HSE06@PBE run on SnHf3O8 (space group P3m1) finished: computed band gap Eg = 5.63 eV
GW (G0W0 from PBE) run on ordered AlSe0.5S0.5 (space group P-6m2), under biaxial strain of +2.4% in the (0001) plane finished: computed band gap Eg = 1.99 eV
GGA-PBEsol run on Al3PAs2 (space group P3m1), fixed Ga3PAs2 cell finished: computed band gap Eg = 1.23 eV
B3LYP run on rock-salt AgCl, under biaxial strain of +2.4% in the (111) plane finished: computed band gap Eg = 2.67 eV; vs observed: unstrained AgCl (Fm-3m): band gap = 3.2 eV (298 K)
DFT-LDA run on ZrNi2 (space group Fd-3m) finished: computed band gap Eg = 0.00 eV
r²SCAN run on C (space group Fd-3m) finished: computed band gap Eg = 4.33 eV; vs observed: band gap = 5.5 eV (diamond, 298 K)
r²SCAN run on Pt2LiAg3H4 (space group C2) finished: computed band gap Eg = 0.00 eV
optB88-vdW run on TaVH (space group Cm), under biaxial strain of -2% in the (001) plane finished: computed band gap Eg = 0.00 eV
PBE0 run on SnSi2GeO8 (space group C2) finished: computed band gap Eg = 6.11 eV
r²SCAN run on MgCoNi2C (space group P4/mmm), [100]–[001] shear strain: +4.5% finished: computed band gap Eg = 0.00 eV
GGA-PBE run on LaBiAl2O6 (space group I-42m), uniaxial [001] strain of -1.5%, laterally clamped finished: computed band gap Eg = 2.45 eV
GGA-PBE run on ordered Hg0.25Zn0.75Se (space group Cm), fixed HgZn3S4 cell (remark: doubtful: the cells may differ in a second way, such as a distortion that only some of them made, so their differences needn't come from the stated change) finished: computed band gap Eg = 1.04 eV
DFT-LDA run on RbN2 (space group I4/mmm), under biaxial strain of -0.75% in the (100) plane finished: computed band gap Eg = 0.00 eV
GGA-PBEsol run on HfVSe2Te2, sheet, on the lattice of HfTaSe2Te2 finished: computed band gap Eg = 0.00 eV
rSCAN run on R-Nb2O5, uniaxial [100] strain of +2%, laterally clamped finished: computed band gap Eg = 2.55 eV; vs observed: unstrained Nb2O5 (U3O8 type): band gap = 3.3 eV
r²SCAN run on TiWO5 (space group I4mm) finished: computed band gap Eg = 1.08 eV
HSE03 run on ordered Ge0.25Sn0.75O2 (space group C2/m) finished: computed band gap Eg = 2.10 eV
r²SCAN run on Hf2ZrSe4Te2 (space group P3m1), under biaxial strain of -1% in the (0001) plane finished: computed band gap Eg = 0.00 eV
HSE06@PBE run on OsSeTe (space group Pmn21) finished: computed band gap Eg = 1.18 eV
rSCAN run on ordered Ba0.5Sr0.5Ga2 (space group Pmmm), fixed BaCaGa4 cell finished: computed band gap Eg = 0.00 eV
GGA-PBE run on scrutinyite-type SnO2 finished: computed band gap Eg = 1.08 eV; vs observed: SnO2 (Pbcn): band gap = 3.74 eV (film, optical transmission)
RPBE run on LiCl (space group P63mc), -0.8% uniaxial strain along [0001] finished: computed band gap Eg = 6.05 eV; vs observed: unstrained LiCl (NaCl structure, Fm-3m): band gap = 9.4 eV
rev-vdW-DF2 run on Ga2AsBr (space group R3m), on the lattice of Ga2PBr finished: computed band gap Eg = 0.67 eV
DFT-LDA run on La2NiZnS6 (space group R-3) finished: computed band gap Eg = 0.00 eV
WC run on LaPb2TaO6 (space group P4/mmm) finished: computed band gap Eg = 0.00 eV
HSE06@PBE run on ordered In0.25Ga0.75N (space group Cm), under biaxial strain of +1% in the (100) plane finished: computed band gap Eg = 1.89 eV; vs observed: In0.25Ga0.75N (alloy, P63mc): band gap = 2.55 eV (film, 105 nm, 295 K, optical transmission)
HSE06@PBE run on Ga2AlN3 (space group Cmc21), under biaxial strain of -0.8% in the (001) plane finished: computed band gap Eg = 4.03 eV; vs observed: Ga2AlN3 (alloy, P63mc): band gap = 4.09 eV (film, photoluminescence peak)
WC run on wurtzite CdS finished: computed band gap Eg = 0.97 eV; vs observed: band gap = 2.42 eV (hexagonal)
HSE06@PBE run on Bi2O2Se (space group I4/mmm) finished: computed band gap Eg = 1.20 eV
GGA-PBEsol run on CsSnBrI2 perovskite (space group P4/mmm) (remark: doubtful: the gap is so narrow that the bands may be crossed or inverted) finished: computed band gap Eg = 0.12 eV; vs observed: CsSnBrI2 (phase not stated): optical gap = 1.37 eV (Tauc plot)
GGA-PBE run on Mg2SnCdO4 (space group Cm), fixed Mg2SnGeO4 cell finished: computed band gap Eg = 0.68 eV
HSE06@PBE run on rhombohedral KNbO3 finished: computed band gap Eg = 4.27 eV